crystal, space group, system, measured, theory, remark, result
platinum molybdenum oxide PtMoO₄, "P-1, triclinic", -, -, PET-MAD-S 1.6 (machine-learned potential), -, GH 99.94 GPa; E_VRH 261.3 GPa; highest phonon frequency at q = 0 for the cell used in the calculation 759.9 cm-1; total energy with respect to the P2/c-ordered phase -23.37 meV/atom; isotropic Poisson ratio (VRH) 0.307; isotropic aggregate VP 6.301 km s⁻¹
Ti6Ga2O, Fm-3m, -, -, MACE-MPA-0 (machine-learned potential), -, GH 46.28 GPa; E_VRH 126.1 GPa; stiffness matrix element C11 170.2 GPa; stiffness matrix element C12 143.7 GPa; stiffness matrix element C44 99.42 GPa; isotropic Poisson ratio (VRH) 0.362
nickel iridium germanide Ni₅IrGe₃, "Amm2, orthorhombic", -, -, MACE-MPA-0 (machine-learned potential), -, GH 59.40 GPa; E_VRH 161.4 GPa; isotropic Poisson ratio (VRH) 0.358; isotropic aggregate VP 5.077 km s⁻¹; transverse sound velocity vt of the polycrystalline aggregate 2.386 km s⁻¹; Debye temperature ΘD from the average sound velocity 345.1 K
Zr-Co-Cu compound Zr₂Co₂Cu, "Immm, orthorhombic", -, -, EAM (force field), doubtful: it relaxed to a cell whose proportions differ from the given one's by over 8%, GH 33.26 GPa; E_VRH 92.39 GPa; isotropic Poisson ratio (VRH) 0.389; isotropic aggregate VP 4.816 km s⁻¹; transverse sound velocity vt of the polycrystalline aggregate 2.053 km s⁻¹; Debye temperature ΘD from the average sound velocity 278.2 K
ZnGeAs2, P-4m2, -, -, PET-OMat-S (machine-learned potential), -, GH 33.51 GPa; E_VRH 84.42 GPa; stiffness matrix element C11 107.5 GPa; stiffness matrix element C12 26.68 GPa; stiffness matrix element C13 43.86 GPa; stiffness matrix element C33 83.49 GPa
C6H18N8O6S2, P-1, -, -, r2SCAN+D3(BJ), -, GH 9.87 GPa; E_VRH 25.93 GPa; isotropic Poisson ratio (VRH) 0.314
Na₂BeGeAs₂, "P3m1, trigonal", -, -, PET-OMAD-S (machine-learned potential), -, GH 12.90 GPa; E_VRH 34.83 GPa; stiffness matrix element C11 109.5 GPa; stiffness matrix element C12 25.34 GPa; stiffness matrix element C13 13.29 GPa; stiffness matrix element C33 51.68 GPa
Sc-Cd-Ga compound ScCdGa, "P-6m2, hexagonal", -, -, MACE-MPA-0 (machine-learned potential), -, GH 47.74 GPa; E_VRH 117.0 GPa; stiffness matrix element C11 155.0 GPa; stiffness matrix element C12 52.95 GPa; stiffness matrix element C13 34.17 GPa; stiffness matrix element C33 104.7 GPa
IrGe, F-43m, -, -, MACE-MPA-0 (machine-learned potential), -, GH 14.79 GPa; E_VRH 42.88 GPa; ΔE (vs. Pnma phase) 459.4 meV/atom; isotropic Poisson ratio (VRH) 0.449; isotropic aggregate VP 3.905 km s⁻¹; transverse sound velocity vt of the polycrystalline aggregate 1.185 km s⁻¹
Sc₂AsSb, "P4/mmm, tetragonal", -, -, MACE-MPA-0 (machine-learned potential), -, GH 45.56 GPa; E_VRH 112.8 GPa; ΔE (vs. P63/mmc phase) 63.79 meV/atom; isotropic Poisson ratio (VRH) 0.238; isotropic aggregate VP 5.088 km s⁻¹; transverse sound velocity vt of the polycrystalline aggregate 2.984 km s⁻¹
Sc₄P₃Bi, "Pm-3m, cubic", -, -, SOGGA11, -, GH 51.57 GPa; E_VRH 128.7 GPa; stiffness matrix element C11 194.8 GPa; stiffness matrix element C12 30.00 GPa; stiffness matrix element C44 37.33 GPa; isotropic Poisson ratio (VRH) 0.247
CuFeBr₂I₂, "P1, triclinic", -, -, MACE-MPA-0 (machine-learned potential), -, GH 4.43 GPa; E_VRH 10.64 GPa; isotropic Poisson ratio (VRH) 0.200; isotropic aggregate VP 1.724 km s⁻¹; transverse sound velocity vt of the polycrystalline aggregate 1.055 km s⁻¹; Debye temperature ΘD from the average sound velocity 104.0 K
Al4BP5, I-4m2, on the lattice of Ga4BP5, -, DFT (r2SCAN), -, GH 59.24 GPa; E_VRH 149.6 GPa; stiffness matrix element C11 187.5 GPa; stiffness matrix element C12 41.11 GPa; stiffness matrix element C13 77.40 GPa
Ag₂MgSiSeTe₃, "Cm, monoclinic", -, -, DFT (r2SCAN), -, GH 14.50 GPa; E_VRH 39.32 GPa; isotropic Poisson ratio (VRH) 0.356; isotropic aggregate VP 3.560 km s⁻¹; transverse sound velocity vt of the polycrystalline aggregate 1.684 km s⁻¹
rubidium zinc indium chloride RbZnInCl₆, "P312, trigonal", -, -, SevenNet-0 (machine-learned potential), -, GH 5.70 GPa; E_VRH 15.16 GPa; stiffness matrix element C11 33.29 GPa; stiffness matrix element C12 16.50 GPa; stiffness matrix element C13 9.80 GPa; stiffness matrix element C33 13.86 GPa
filled beta-cristobalite-type CsTaN₂, -, -, -, optB88-vdW, -, GH 33.65 GPa; E_VRH 91.63 GPa; stiffness matrix element C11 138.7 GPa; stiffness matrix element C12 96.02 GPa; stiffness matrix element C44 45.69 GPa
ZnAl2O4, P-42m, -, "ZnAl2O4 (Fd-3m): Young's modulus = 282 GPa (polycrystal); ZnAl2O4 (gahnite, Fd-3m): shear modulus = 95.1 GPa (Voigt-Reuss-Hill average, Brillouin scattering)", DFT-PBEsol, -, GH 51.63 GPa; E_VRH 135.3 GPa; stiffness matrix element C11 163.8 GPa; stiffness matrix element C12 118.9 GPa; stiffness matrix element C13 91.22 GPa
YPd2Zn3, P6/mmm, -, -, PET-OMAD-S (machine-learned potential), -, GH 49.66 GPa; E_VRH 130.4 GPa; stiffness matrix element C11 171.7 GPa; stiffness matrix element C12 76.83 GPa; stiffness matrix element C13 85.71 GPa; stiffness matrix element C33 212.8 GPa
B₆P₃BiSb₂, "P3m1, trigonal", -, -, MACE-MPA-0 (machine-learned potential), -, GH 57.82 GPa; E_VRH 152.7 GPa; stiffness matrix element C11 209.2 GPa; stiffness matrix element C12 96.71 GPa; stiffness matrix element C13 100.7 GPa; stiffness matrix element C33 268.2 GPa
Sc-Ir-Mg compound Sc₃Ir₂Mg₃, "P-62m, hexagonal", -, -, MACE-MPA-0 (machine-learned potential), -, GH 28.52 GPa; E_VRH 76.74 GPa; stiffness matrix element C11 131.4 GPa; stiffness matrix element C12 66.99 GPa; stiffness matrix element C13 66.16 GPa; stiffness matrix element C33 94.09 GPa
silver tin antimonide Ag₃Sn₂Sb, "P4/mmm, tetragonal", -, -, PET-OMat-S (machine-learned potential), -, GH 6.81 GPa; E_VRH 19.67 GPa; stiffness matrix element C11 76.70 GPa; stiffness matrix element C12 54.76 GPa; stiffness matrix element C13 50.97 GPa; stiffness matrix element C33 67.70 GPa
Hg₄Se₃S, "Cc, monoclinic", -, -, PET-MAD-S 1.6+D3(BJ) (machine-learned potential), -, GH 10.33 GPa; E_VRH 26.83 GPa; highest phonon frequency at q = 0 for the cell used in the calculation 319.4 cm-1; total energy with respect to the Pm-ordered phase -0.595 meV/atom; isotropic Poisson ratio (VRH) 0.298
IrPt2PdSi4, Pm, -, -, PET-OMAD-S (machine-learned potential), -, GH 75.36 GPa; E_VRH 199.7 GPa; isotropic Poisson ratio (VRH) 0.325; isotropic aggregate VP 5.045 km s⁻¹; transverse sound velocity vt of the polycrystalline aggregate 2.570 km s⁻¹; Debye temperature ΘD from the average sound velocity 351.0 K
Na₂TlPO₄, "I-42m, tetragonal", -, -, SevenNet-l3i5 (machine-learned potential), -, GH 16.57 GPa; E_VRH 44.55 GPa; stiffness matrix element C11 91.66 GPa; stiffness matrix element C12 33.31 GPa; stiffness matrix element C13 39.48 GPa; stiffness matrix element C33 46.45 GPa
Ir-Pd compound IrPd₃, "Pm-3m, cubic", -, -, PET-OMat-S (machine-learned potential), -, GH 72.45 GPa; E_VRH 193.0 GPa; stiffness matrix element C11 261.8 GPa; stiffness matrix element C12 156.0 GPa; stiffness matrix element C44 89.41 GPa; isotropic Poisson ratio (VRH) 0.332
Pd-Au-In compound Pd₂Au₃In₂, "C2/m, monoclinic", -, -, MACE-MPA-0 (machine-learned potential), -, GH 19.37 GPa; E_VRH 54.75 GPa; isotropic Poisson ratio (VRH) 0.413; isotropic aggregate VP 3.120 km s⁻¹; transverse sound velocity vt of the polycrystalline aggregate 1.199 km s⁻¹; Debye temperature ΘD from the average sound velocity 153.9 K
Re₃MoS₄Te₄, "R3m, rhombohedral", -, -, MACE-MPA-0 (machine-learned potential), -, GH 42.49 GPa; E_VRH 110.2 GPa; stiffness matrix element C11 144.8 GPa; stiffness matrix element C12 62.02 GPa; stiffness matrix element C13 62.66 GPa; stiffness matrix element C33 150.1 GPa
Li₂Ba₇Sn₂P₁₂O₄₀, "P-1, triclinic", -, -, DFT-PBEsol, -, GH 18.29 GPa; E_VRH 45.70 GPa; isotropic Poisson ratio (VRH) 0.249; isotropic aggregate VP 3.672 km s⁻¹; transverse sound velocity vt of the polycrystalline aggregate 2.122 km s⁻¹
Cu8Ga, I4/mmm, -, -, PET-OMat-S (machine-learned potential), -, GH 45.25 GPa; E_VRH 122.0 GPa; stiffness matrix element C11 214.7 GPa; stiffness matrix element C12 71.76 GPa; stiffness matrix element C13 117.4 GPa; stiffness matrix element C33 165.9 GPa
Zr2Ru3PdSi2Ge, Amm2, -, -, PET-OMat-S (machine-learned potential), -, GH 80.98 GPa; E_VRH 212.2 GPa; isotropic Poisson ratio (VRH) 0.310; isotropic aggregate VP 5.889 km s⁻¹; transverse sound velocity vt of the polycrystalline aggregate 3.089 km s⁻¹; Debye temperature ΘD from the average sound velocity 411.0 K
Cs₂CrOBr₅, "I4mm, tetragonal", -, -, CHGNet 0.3.0 (machine-learned potential), -, GH 2.14 GPa; E_VRH 6.00 GPa; stiffness matrix element C11 16.15 GPa; stiffness matrix element C12 6.28 GPa; stiffness matrix element C13 9.23 GPa; stiffness matrix element C33 11.07 GPa
rubidium uranium fluoride RbUF₆, "R-3, rhombohedral", -, -, SevenNet-0 (machine-learned potential), -, GH 6.05 GPa; E_VRH 15.62 GPa; stiffness matrix element C11 26.64 GPa; stiffness matrix element C12 11.83 GPa; stiffness matrix element C13 3.80 GPa; stiffness matrix element C33 22.40 GPa